r2SCAN meta-GGA run on Bi2SeTe2, 2D form finished: harmonic mean of the directional hole effective masses = 0.550 m_e
PBE+U run on Cr5Fe6AlO16 in Cm finished: mean atomic volume = 11.0 A^3/atom
GGA-PBEsol run on Mg6As3P in R-3m finished: theoretical min. direct gap = 0.746 eV
GGA-PBEsol run on Cs2Se3 in Cmc2_1 finished: polycrystalline shear wave velocity = 1.244 km/s, elastic Debye temperature θ_D = 124.6 K
GGA-PBE run on AlGaF6 in R-3, biaxially strained by +2.25% in the (0001) plane finished: total energy per atom referenced to zero strain = 0.903 meV per atom, mean in-plane normal stress in the tension-positive convention = 1.194 GPa
GGA-PBEsol run on W3MoO12 in P4mm, biaxially strained by -1.5% in the (001) plane finished: strain perpendicular to the (001) plane = 1.528 %
GGA-PBEsol run on In2PO5 in P-1, biaxially strained by -0.5% in the (001) plane finished: total energy per atom referenced to zero strain = 0.531 meV per atom, mean in-plane normal stress in the tension-positive convention = -1.041 GPa
GGA-PBEsol run on Sr2GaSbO6 in Fm-3m finished: theoretical energy band gap = 1.07 eV; vs experiment: Sr2GaSbO6 (I4/m): band gap 3.52 eV (powder, 295 K, diffuse reflectance)
rVV10 run on SnZnTe2 in P-6m2 (remark: doubtful: the gap is so narrow that the bands may be inverted) finished: effective mass of electrons = 0.10 m_e
rSCAN run on AuCuO in Cmme finished: theoretical energy band gap = 0.45 eV
GGA-PBEsol run on In2GaAl3N6 in Cm, uniaxial [100] strain of +1.2% finished: lattice parameter a = 12.15 Å, cell parameter along the b axis = 3.237 Å, c lattice constant = 7.703 Å, theoretical density = 5.262 g/cm³, ⟨d_NN⟩ = 1.943 Å, min. N–1NN distance = 1.886 Å
PET-OMat-S (machine-learned potential) run on Cu2Co2PAs in P4mm finished: bulk modulus B_0 = 156 GPa